DFT results

When an O_{i}^0 center in Rh3Y7 in No. 186 (40-atom supercell) is calculated with rMS-RPBEl, the density of states within about 0.4 eV of the Fermi energy is 1.003 states/eV per atom. We ran r2SCAN meta-GGA on Ti2LaKO6 in No. 44 and found that its unit-cell edge length a is 5.523 Å, its b-axis lattice constant is 7.786 Å and its c lattice constant is 5.536 Å. When an Ag_{Rh} center (site 2 of 2) in Rh6HfSb in No. 123 (sublattice concentration 1/24) is calculated with HSE06 hybrid DFT (remark: doubtful: it includes the strain energy of another functional's geometry), the energy of substitution is 1.39 eV. When Cl substituting for C (next to 4 Nb and 1 Ta) in TaNbC2 in P-3m1 (1 in 16) is calculated with r2SCAN meta-GGA, the unit-cell edge length a is 3.746 Å, the c lattice constant is 8.945 Å, the average nearest-neighbor distance at the 5-coordinate dopant site is 2.553 Å and the ΔV/V (per-atom volumes) is 3.583 %. When a film with its surfaces parallel to the (001) planes of Sn2Ca4N (~7 Å thick, indexed on the ordered crystal's axes, outermost Ca replaced by Sr) is calculated with r2SCAN meta-GGA, the vacuum work function is 2.94 eV. We ran PET-OMAD-S (machine-learned potential) on Sn4CuPd2 in No. 166 and found that its V/N is 20.4 Å³/atom. When a two-dimensional structure of P in No. 164 (3L) is calculated with HSEsol, the electron affinity is 4.47 eV. We ran DFT (PBEsol) on Mn substituting for Cu in CuAlTe2 in I-42d (1 in 8) and found that its calculated maximum bandgap in the neighbourhood of the Fermi energy is 0.682 eV and its calculated highest occupied to lowest unoccupied eigenvalue gap is 0.000 eV. In the lab, undoped CuAlTe2 (I-42d) shows a band gap of 2.06 eV. When NiSiGe in No. 123 is calculated with r2SCAN meta-GGA, the V/N is 14.2 Å³/atom. When a (001) slab of NbTiSc2Ge2 in No. 115 (7.3 Å thick) is calculated with TASK, the density of states within about 0.2 eV of the Fermi energy is 0.446 states/eV per atom. We ran HSE06 hybrid DFT on a (001) slab of MgCa2O3 in No. 71 (14.6 Å thick) and found that its calculated min. direct gap is 3.114 eV. When a H_{O} center (site 3 of 4) in Al2CaO4 in No. 11 (6.25% H-doped) is calculated with TPSS, the calculated maximum bandgap in the neighbourhood of the Fermi energy is 4.674 eV.